DFT results

Q: What does RPBE give for B2Te5 (I4/m)?
A: The c33 is 86.05 GPa, the c44 is 8.99 GPa, the Poisson's ratio νH in the Hill approximation is 0.111, the longitudinal wave speed cL in a polycrystal is 2.513 km/s, the transverse wave speed cT in a polycrystalline solid is 1.663 km/s and the Debye temperature from elastic wave velocities is 173.1 K.

Task: estimate the r2SCAN+rVV10 result for Fe3AlO6 (No. 146).
Answer: largest local spin magnetic moment μ_spin 4.033 μB

As measured, AgSnF6 (P-1) has a = 5.204, b = 5.253, c = 5.632 Å (powder, on the paper's own axes).
Task: estimate the LDA result for AgSnF6 (No. 2) (+1.5% equibiaxial strain in (001)).
Answer: unit-cell parameter a 4.961 Å, b-axis lattice constant 5.086 Å, unit-cell parameter c 5.540 Å, density 5.213 g cm⁻³, mean NN distance 1.987 Å and d_min(Ag–first shell) 2.080 Å

Task: estimate the SevenNet-l3i5 (machine-learned potential) result for half-Heusler LiMgAs (uniaxial [001] strain of +0.75%).
Answer: E_strain 0.235 meV per atom and uniaxial stress (tension positive) 0.504 GPa

Task: estimate the PBEsol result for ordered CuAlS1.5Se0.5 (No. 5).
Answer: electron band mass 0.19 m_e

Task: estimate the GFN1-xTB (tight binding) result for a sheet of WMoS4 (-0.75% uniaxial strain in its plane, at right angles to a shortest lattice vector).
Answer: calculated band gap 1.76 eV

Q: What does optB88-vdW give for ordered HfS1.75Se0.25 (No. 160) (remark: doubtful: it includes the strain energy of another functional's geometry)?
A: The formation energy is -1.81 eV/atom.

Task: estimate the SevenNet-0 (machine-learned potential) result for ZnHfO3 (R3c).
Answer: lowest ω_opt(Γ) (< 0 if imaginary) 77.59 cm⁻¹

Task: estimate the PBE result for KFeSSe (Cc) (+3.6% biaxial strain in the (001) plane, other dimensions held) (remark: not the ground state).
Answer: mean NN distance 2.515 Å, d_min(Se–first shell) 2.340 Å and longest Se bond length in the first coordination shell 2.352 Å

Experiment gives unstrained Ag3Sb (phase not stated) a band gap of 0 eV (metallic, no gap).
Q: What does LDA give for Ag3Sb (Pmmn) (+3% biaxial strain in the (010) plane, other dimensions held)?
A: The calculated band gap is 0.00 eV.

Q: What does optB88-vdW give for WReTe4 (No. 187)?
A: The electronic density of states near the Fermi level (within about 0.2 eV) is 0.602 states/eV per atom.

Q: What does PBEsol give for Zn3GeO4 (No. 8) (P = 6 GPa) (remark: doubtful)?
A: The unit-cell parameter a is 5.482 Å, the unit-cell parameter c is 6.664 Å, the mean NN distance is 1.925 Å, the d_min(O–first shell) is 1.888 Å and the longest O bond length in the first coordination shell is 2.133 Å.